Simulation summary

[GFN1-xTB (tight binding)] MoSSe (Cm) (remark: doubtful: it relaxed to a cell whose proportions differ from the given one's by over 8%; without LO-TO splitting): maximum zone-center phonon frequency (no LO-TO splitting) = 370 1/cm; vs measured: MoSSe (Janus 2H-type monolayer, P3m1): highest zone-centre phonon = 444 cm⁻¹ (monolayer, 10 K, Raman)
[HISS] NbV₂In (P4/mmm): density of states within about 0.4 eV of the Fermi energy = 0.563 states/eV per atom, highest Gamma-point phonon wavenumber of the calculated cell = 300.7 1/cm, ΔH_mix relative to Nb₃In (P4/mmm) and V₃In (P4/mmm) = 101.1 meV per atom
[hybrid DFT (HSE06)] In₃AlPAs₃ (R3m): calculated minimum direct band gap = 1.050 eV
[DFT (r2SCAN)] Pd₂In₃ (P3̄m1), ε_biax = -1.6% in the (0001) plane: calculated Eg = 0.00 eV
[HSE12s] Sc₄Al₃N₇ (R3m): electron effective mass = 0.41 m₀
[DFT (PBEsol)] Na2LiS3 (Cm): low-frequency dielectric constant = 8.9
[DFT (PBEsol)] Mg2ZnO3 (C2/m): formation enthalpy = -2.30 eV/atom
[PET-OMAD-S (machine-learned potential)] silver thiophosphate (I4̄2m): lowest zone-center optical phonon frequency (negative if imaginary) = 29.06 1/cm